Simulation summary

With DFT (PBE), we obtain for Ru3Co2Ni [Cmmm] a magnetization M of 0.34 μB per atom.
With DFT (PBE), we obtain for hexagonal Ta₇Mn₃B₈ [#191] a volume per atom of 10.9 Å3/atom.
Calculations on monoclinic Ta₄Co₇Ni [#12] with DFT-LDA yield a magnetization M of 0.00 μB per atom.
Calculations on tetragonal ordered Hg₀.₂Zn₀.₈Te [#119] with SevenNet-l3i5 (machine-learned potential) yield a K_0 of 43 GPa.
With DFT-LDA, we obtain for a nanosheet of PtTe₂ an ionization energy of 4.93 eV.
Calculations on zinc blende Si₀.₅Ge₀.₅ with GW (G0W0 from PBE) yield a computed direct gap E_g,dir of 2.125 eV.
With DFT (PBEsol), we obtain for tetragonal ordered W₀.₂₅Mo₀.₇₅ [#123] ((001)-plane biaxial strain: -0.75%) a lattice parameter a of 3.110 Å, a unit-cell parameter c of 6.309 Å, a density of 12.83 g/cm³, a mean NN distance of 2.705 Å, a smallest first-neighbour distance of tungsten of 2.709 Å and a d_max from W to its first coordination shell of 2.709 Å.
Calculations on trigonal TiYAl₂O₆ [#164] (shear strain of +6.75% between the [11̄00] and [0001] directions) with WC yield a magnetization M of 0.10 μB per atom.
Calculations on monoclinic Ge₂In₂STe₄ [#8] (under 2 GPa) with r2SCAN meta-GGA yield a density of states within about 0.2 eV of the Fermi energy of 0.169 states/eV per atom.
With DFT (PBEsol), we obtain for a nanosheet of ordered W₀.₅Mo₀.₅S₂ (uniaxially strained in-plane by +1.5%, normal to a shortest lattice vector) a lowest q = 0 optical phonon frequency ν_opt (minus sign if imaginary) of 141.6 cm^-1.
With DFT (PBEsol), we obtain for Ni2SiO4 [Fd-3m] (-2.4% biaxial strain in the (111) plane) a largest local spin magnetic moment μ_spin of 1.560 μ_B, an energy difference ΔE with respect to the unstrained lattice of 11.80 meV/atom and an average in-plane stress (tensile positive) of -8.390 GPa. Experimentally, unstrained Ni2SiO4 (Pnma) has an ordered moment of 2.03 μB (for Ni, 2 K, neutron powder diffraction).
Calculations on cubic BaHg [#221] ((001)-plane biaxial strain: +1%) with PBE+D4 (remark: without LO-TO splitting) yield a highest optical phonon frequency at Γ of 72 cm^-1.
With PET-OMat-S (machine-learned potential), we obtain for alpha-Sn [#227] (remark: without LO-TO splitting) a highest optical phonon frequency at Γ of 178 cm^-1. As measured, Sn (alpha-Sn, diamond structure, Fd-3m) has a highest zone-centre phonon of 197 cm⁻¹ (film, Raman spectroscopy).
With MACE-MPA-0 (machine-learned potential), we obtain for Na2MgCd [P63/mmc] (+3% uniaxial strain along [1-100]) a volume per atom of 29.2 Å3/atom.
With PET-OMAD-S (machine-learned potential), we obtain for cubic CuAl [#221] a formation energy of -0.16 eV per atom. Experimentally, CuAl (C2/m) has a formation enthalpy of -9.8 kcal/mol (298 K).
With HSE06@PBE, we obtain for a sheet of HgSbSeS2 a conduction band minimum below the vacuum level of 4.52 eV.
Calculations on CaAgGaSb2 [P3m1] with SevenNet-0 (machine-learned potential) yield an elastic stiffness constant C44 of 8.75 GPa.
With DFT-LDA, we obtain for monoclinic TiNbMo₂ [#12] (shear strain of +1.5% between the [001] and [010] directions) a computed energy band gap of 0.00 eV.
With SevenNet-l3i5+D3(BJ) (machine-learned potential), we obtain for tetragonal LiGaO₂ [#123] (uniaxial strain ∥ [001]: +1.6%) a lowest q = 0 optical phonon frequency ν_opt (minus sign if imaginary) of 130.5 cm^-1.
Calculations on dyscrasite (Ag₃Sb) [#25] (uniaxial strain ∥ [001]: +2%) with DFT (PBEsol) yield a computed energy band gap of 0.00 eV. In the lab, unstrained Ag3Sb (phase not stated) shows a band gap of 0 eV (metallic, no gap).
With r2SCAN meta-GGA, we obtain for Cs5Sr2Bi3 [I4/mmm] a computed direct gap E_g,dir of 0.284 eV.
Calculations on rhombohedral BeMg₃Hg₃S₇ [#160] ((0001)-plane biaxial strain: +1.5%) with DFT-LDA yield a computed energy band gap of 0.53 eV.
Calculations on orthorhombic InAu₃O₂ [#51] with r2SCAN+D3(BJ) yield a computed energy band gap of 0.00 eV.
Calculations on rutile-type RuO₂ ((001)-plane biaxial strain: +2%) with DFT-LDA yield a volume per atom of 10.3 Å3/atom. When unstrained RuO2 (P42/mnm) is measured, the volume is 10.46 Å³/atom (diffraction).
With PBE+D3, we obtain for cubic SrHg [#221] (remark: without LO-TO splitting) a highest optical phonon frequency at Γ of 85 cm^-1.
Calculations on a nanosheet of HfZrP₂Br₂ with PET-MAD-S 1.6 (machine-learned potential) yield a formation energy of -1.08 eV per atom.
With PET-OMAD-S (machine-learned potential), we obtain for trigonal LiCu₂ [#164] an elastic stiffness constant C44 of 22.97 GPa, a Poisson's ratio from the Hill-averaged bulk and shear moduli of 0.332, a polycrystalline longitudinal sound velocity of 4.529 km s⁻¹, a transverse wave speed c_T in a polycrystalline solid of 2.273 km s⁻¹ and a θ_D from the mean sound velocity of 333.2 K.
With DFT (PBEsol), we obtain for orthorhombic Mn₃AuZn₂ [#65] (uniaxial strain ∥ [001]: +1.6%) a lattice parameter a of 3.811 Å, a lattice parameter b of 11.50 Å, a unit-cell parameter c of 3.789 Å, a density of 9.852 g/cm³, a mean NN distance of 2.659 Å and a smallest first-neighbour distance of gold of 2.687 Å.
Calculations on monoclinic In₅ScN₆ [#8] with DFT (PBE) yield an effective mass of electrons of 0.08 m0.
Calculations on monoclinic Ga₃Al₂N₂Sb₃ [#8] with WC yield a volume per atom of 20.2 Å3/atom.
With PET-MAD-S 1.6 (machine-learned potential), we obtain for rhombohedral MgBeZn₂S₄ [#160] a volume per atom of 19.0 Å3/atom.
Calculations on rhombohedral Cd₂FeNi₃O₈ [#166] with PBE+U yield a largest local spin magnetic moment μ_spin of 4.180 μ_B.